{"formula": "SnWS3Se", "sg": "P3m1, No. 156", "xc": "vdW-DF", "density of states within about 0.2 eV of the Fermi energy [states/eV per atom]": 0.274}
{"formula": "CoZr3O4F6", "sg": "Fm-3m, No. 225", "xc": "r²SCAN", "net spin moment [μB per atom]": 0.00}
{"formula": "BaAl2ZrO6", "sg": "R32, No. 155", "xc": "HSE06@PBE", "calculated E_gap [eV]": 4.94}
{"formula": "chlorargyrite (silver chloride)", "case": "(111) biaxial strain, ε = -3%", "xc": "HSE06@PBE", "calculated Eg^dir [eV]": 4.115, "measured": "unstrained AgCl (Fm-3m): smallest direct gap 5.15 eV (single crystal, direct transition at zone centre)"}
{"formula": "Sn5Ge3Si2", "sg": "Cm, No. 8", "xc": "PET-OMat-S (machine-learned potential)", "K0 [GPa]": 46}
{"formula": "Nb2CN", "sg": "Imma, No. 74", "xc": "GGA-PBEsol", "mean atomic volume [Å³/atom]": 10.8}
{"formula": "TiNi5", "sg": "F-43m, No. 216", "case": "at the lattice parameters of ZrNi5", "xc": "LDA", "density of states within about 0.2 eV of the Fermi energy [states/eV per atom]": 1.137}
{"formula": "Al6N5P", "sg": "Cm, No. 8", "xc": "MACE-MPA-0 (machine-learned potential)", "E_form [eV atom⁻¹]": -1.20}
{"formula": "ZrNbF6", "sg": "Fm-3m, No. 225", "xc": "GGA-PBEsol", "mean atomic volume [Å³/atom]": 17.7}
{"formula": "CsHg4As3", "sg": "P4/mmm, No. 123", "xc": "GGA-PBE", "remark": "doubtful", "mean atomic volume [Å³/atom]": 29.4}
{"formula": "Cd2SeTe", "sg": "P3m1, No. 156", "case": "(11-20) biaxial strain, ε = -1.5%", "xc": "LDA", "lattice strain Δd/d0 of the (11-20) planes [%]": 1.741}
{"formula": "zinc-blende gallium nitride", "sg": "F-43m, No. 216", "case": "(001) biaxial strain, ε = -1.2%", "xc": "GGA-PBEsol", "mean atomic volume [Å³/atom]": 11.2, "measured": "unstrained GaN (P63mc): volume 11.52 Å³/atom (diffraction)"}
{"formula": "RhAl3", "sg": "P-6m2, No. 187", "xc": "GGA-PBEsol", "ρ [g/cm³]": 5.039, "average nearest-neighbor distance ⟨dNN⟩ [angstrom]": 2.595, "unit-cell edge length a [angstrom]": 2.903, "lattice parameter c [angstrom]": 8.299, "average of the 6 shortest interatomic distances from the Rh site [angstrom]": 2.520}
{"formula": "tin dioxide (SnO2)", "sg": "P3221, No. 154", "xc": "LDA", "mean atomic volume [Å³/atom]": 15.4, "measured": "SnO2 (P42/mnm): volume 11.91 Å³/atom (diffraction)"}
{"formula": "W5Mo2C7", "sg": "Cm, No. 8", "xc": "r²SCAN", "shortest C nearest-neighbour distance [angstrom]": 2.188, "distance from carbon to the furthest atom in its first coordination sphere [angstrom]": 2.204}
{"formula": "Ag3AuIn4N4I4", "sg": "C2", "xc": "GGA-PBE", "calculated E_gap [eV]": 0.00}
{"formula": "NiP2O6", "sg": "P-31m", "xc": "SevenNet-0 (machine-learned potential)", "remark": "not the ground state", "mean atomic volume [Å³/atom]": 8.9}
{"formula": "TiBiFe2O6", "sg": "R3", "case": "at 9 GPa", "xc": "SCAN", "calculated E_gap [eV]": 0.00}
{"formula": "Ba2PbTiO6", "sg": "Fm-3m, No. 225", "xc": "GGA-PBE", "remark": "without LO-TO splitting", "highest Γ-point phonon frequency [cm^-1]": 694}
{"formula": "2H-copper indium oxide", "xc": "GGA-PBE", "ρ [g/cm³]": 6.117, "average nearest-neighbor distance ⟨dNN⟩ [angstrom]": 1.943, "unit-cell edge length a [angstrom]": 3.360, "lattice parameter c [angstrom]": 11.68, "average of the 6 shortest interatomic distances from the In site [angstrom]": 2.215}
{"formula": "germanium nitride (Ge3N4)", "sg": "P31c, No. 159", "case": "under uniaxial strain of -2.25% in the [1-100] direction, other dimensions fixed", "xc": "GGA-PBEsol", "average electron effective mass [mₑ]": 0.27}
{"formula": "SnWO5", "sg": "Pm, No. 6", "case": "under uniaxial strain of +3.6% in the [001] direction, other dimensions fixed", "xc": "GGA-PBEsol", "uniaxial stress σ (positive in tension) [GPa]": 5.571}
{"formula": "GeBi2Sb2S7", "sg": "P3m1, No. 156", "xc": "GGA-PBEsol", "directional harmonic mean hole mass ⟨1/mh*⟩⁻¹ [mₑ]": 0.406}
{"formula": "Sc2InGaO6", "sg": "R3, No. 146", "case": "(0001) biaxial strain, ε = +1%", "xc": "GGA-PBE", "calculated Eg^dir [eV]": 3.040}
{"formula": "CoAu2Cu", "sg": "C2/m, No. 12", "xc": "EAM (force field)", "shear modulus (VRH average) [GPa]": 40.33, "E_Hill [GPa]": 111.3}
{"formula": "CsCNS", "sg": "Pnma, No. 62", "xc": "GGA-PBEsol", "lowest zone-center optical phonon frequency (negative if imaginary) [cm^-1]": 28.82, "ε∞ (isotropic average)": 2.927, "zero-frequency electronic refractive index (directional average)": 1.711}
{"formula": "β-InGaO3", "case": "2.5 GPa", "xc": "GGA-PBE", "average electron effective mass [mₑ]": 0.21}
{"formula": "cubic SrMoO3", "sg": "Pm-3m", "case": "at 2 GPa", "xc": "LDA", "density of states within about 0.2 eV of the Fermi energy [states/eV per atom]": 0.331}
{"formula": "ZrMoCN", "sg": "R3m, No. 160", "xc": "PET-MAD-S 1.6 (machine-learned potential)", "lowest zone-center optical phonon frequency (negative if imaginary) [cm^-1]": 141.5}
{"formula": "HfNbSi", "sg": "Pnma", "xc": "MACE-MPA-0 (machine-learned potential)", "shear modulus (VRH average) [GPa]": 92.38, "E_Hill [GPa]": 234.4, "Poisson's ratio νH in the Hill approximation": 0.269, "longitudinal acoustic velocity (polycrystalline average) [km/s]": 5.570, "polycrystalline transverse sound velocity [km/s]": 3.132, "θD^el [K]": 398.9}
{"formula": "V2WMoS8", "sg": "Pmm2, No. 25", "case": "(010) biaxial strain, ε = +1.6%", "xc": "PBE+D3(BJ)", "mean atomic volume [Å³/atom]": 17.3}
{"formula": "KInTe2", "sg": "I4/mcm, No. 140", "case": "(110) biaxial strain, ε = +4.5%", "xc": "GGA-PBE", "mean atomic volume [Å³/atom]": 38.7, "measured": "unstrained KInTe2 (I4/mcm): volume 33.78 Å³/atom (296 K, diffraction)"}